DFT results

| compound | symmetry | case | functional | remark | result | experimental value |
|---|---|---|---|---|---|---|
| Hf2SnSiO8 | I-4m2 | under uniaxial strain of +1.2% in the [110] direction | PBEsol | - | theoretical electronic band gap 3.25 eV | - |
| AsF5 | I4/m | - | PET-OMat-S+D3(BJ) (machine-learned potential) | - | volume per atom 13.7 Å³ per atom | AsF5 (P63/mmc): volume 15.42 Å³/atom (diffraction) |
| V3Sb2 | R-3m | biaxially strained by -2% in the (0001) plane | r²SCAN | - | a-axis length 5.381 angstrom; c 20.67 angstrom; crystallographic density D_x 7.619 g cm⁻³; mean nearest-neighbour distance 2.631 angstrom; shortest bond length from V to its first coordination sphere 2.572 angstrom; longest V–X distance (X = first-shell neighbor) 2.826 angstrom | unstrained V3Sb2 (Fe3Sn2 type, R-3m): a = 5.551, c = 20.35 Å (X-ray diffraction), density 7.27 g/cm³ (X-ray density, X-ray diffraction) |
| SrZrO3 | Imma | - | r²SCAN | doubtful: it includes the strain energy of another functional's geometry | heat of formation -3.59 eV atom⁻¹ | SrZrO3 (Pnma): formation enthalpy -1767.3 kJ/mol (298 K) |
| cubic SrNbO3 | - | biaxially strained by +1% in the (001) plane | r²SCAN | - | volume per atom 13.4 Å³ per atom | unstrained SrNbO3 (Pnma): volume 13.07 Å³/atom (diffraction) |
| Fe2PtNi | P2/m | under uniaxial strain of -1.5% in the [010] direction | PBE | - | net magnetic moment μ 1.60 μB per atom | - |
| HfTaTi2Si4 | Pmm2 | at p = 6 GPa | PBE | - | volume per atom 15.1 Å³ per atom | - |
| ThNi2Ge2 | I4/mmm | biaxially strained by -0.75% in the (001) plane | SevenNet-l3i5 (machine-learned potential) | without LO-TO splitting | ω_max(Γ) 233 cm^-1 | - |
| Cs3CrF6 | Fm-3m | - | PBE+U | - | a-axis length 9.590 angstrom | - |
| CrZrHfN3 | P3m1 | - | PET-OMat-S (machine-learned potential) | - | C44 156.9 GPa; largest normal-mode wavenumber at the simulation cell's Brillouin-zone center 535.3 cm^-1; ν_VRH 0.240; polycrystalline P-wave velocity 6.524 km/s; shear sound speed (polycrystalline) 3.816 km/s; elastic Debye temperature θ_D 569.9 K | - |
| MnP-type NiSi | - | shear strain of +4.5% between the [010] and [100] directions | AM05 | - | electronic density of states near the Fermi level (within about 0.2 eV) 0.258 states/eV per atom; strain energy E_s 10.74 meV per atom; σ_shear 6.519 GPa | - |
| InGa2N3 | Cm | biaxially strained by -2% in the (001) plane | GFN1-xTB (tight binding) | - | volume per atom 13.9 Å³ per atom | - |
| PbCdSSe | Pmm2 | - | PBE | - | crystallographic density D_x 6.519 g cm⁻³; mean nearest-neighbour distance 2.742 angstrom; a-axis length 4.320 angstrom; unit-cell parameter b 5.746 angstrom; c 4.419 angstrom; mean distance between the cadmium site and the 2 closest atoms 2.567 angstrom | - |
| SiC | P-6m2 | - | PBE | - | volume per atom 9.1 Å³ per atom | SiC (R3m): volume 10.33 Å³/atom (diffraction) |
| Ti5CoAl10 | P4mm | - | PBEsol | - | theoretical electronic band gap 0.00 eV | - |
| Na2TaNbO6 | R3 | biaxially strained by +1.5% in the (0001) plane | PBE | - | lattice strain perpendicular to the (0001) planes -0.797 % | - |
| Sc2InAl3N6 | Amm2 | biaxially strained by +2% in the (001) plane | PW91 | - | theoretical E_g^dir 0.940 eV | - |
| Nb2Se3Te | P3m1 | - | r²SCAN+rVV10 | - | electronic density of states near the Fermi level (within about 0.2 eV) 0.924 states/eV per atom | - |
| WGeSiO6 | P2 | - | rev-vdW-DF2 | - | theoretical electronic band gap 2.79 eV | - |
| Cu2NiSn | F-43m | at p = 15 GPa | PBE | - | a-axis length 5.888 angstrom; crystallographic density D_x 9.909 g cm⁻³; mean nearest-neighbour distance 2.549 angstrom; shortest bond length from Ni to its first coordination sphere 2.549 angstrom; longest Ni–X distance (X = first-shell neighbor) 2.549 angstrom; volume change -8.795 % | - |
| Ti2NbVSi8 | C222 | - | PBEsol | - | volume per atom 13.6 Å³ per atom | - |
| TiMoCo6 | P-6m2 | biaxially strained by -1.2% in the (0001) plane | PBEsol | - | electronic density of states near the Fermi level (within about 0.2 eV) 0.901 states/eV per atom; strain energy E_s 5.611 meV per atom; half-trace of the in-plane stress tensor (compression negative) -7.173 GPa | - |
| FePd2Pt | Pmmm | under uniaxial strain of +1.6% in the [010] direction | PBEsol | - | net magnetic moment μ 0.99 μB per atom | - |
| CuAsPCl | P3m1 | - | LDA | without LO-TO splitting | ω_max(Γ) 367 cm^-1 | - |